Crystal & Symmetry & System & Functional & Remark & Atomic volume [Å³/atom] & measured \\
\hline
Sc2Al3BN6 & No. 8 & - & SevenNet-0 (machine-learned potential) & - & 10.8 & - \\
MnPS3 (manganese phosphorus trisulfide) & No. 12 & -3% [100] uniaxial strain & rev-vdW-DF2 & - & 19.6 & - \\
Zr3CN & R3c & -1% biaxial strain in the (10-10) plane & LDA & - & 14.1 & - \\
ordered Mg0.5Cd0.25Zn0.25Se & No. 99 & - & PBEsol & - & 20.4 & - \\
SmLa & No. 123 & - & PET-OMat-S (machine-learned potential) & - & 35.4 & - \\
Sn3Ge4SeTe6 & Cm & -1% biaxial strain in the (001) plane & PBEsol & - & 27.4 & - \\
CrW3C2N2 & No. 42 & under biaxial strain of -1.2% in the (001) plane & SevenNet-0 (machine-learned potential) & - & 10.0 & - \\
Ba2AsTaS6 & No. 148 & - & PET-OMat-S (machine-learned potential) & - & 24.2 & - \\
ordered Hf0.5Zr0.5SeTe & No. 10 & - & MACE-MPA-0 (machine-learned potential) & doubtful: it relaxed to a cell whose proportions differ from the given one's by over 8% & 33.1 & - \\
Zr3Ni2Zn & No. 227 & - & PBE & - & 17.0 & - \\
forsterite (Mg2SiO4) & Pnma & at 2.5 GPa & r2SCAN & - & 10.1 & Mg2SiO4 (Pnma) at ambient pressure: volume 10.31 Å³/atom (77 K, diffraction) \\
cubic strontium molybdate(IV) & No. 221 & - & r2SCAN & - & 12.6 & - \\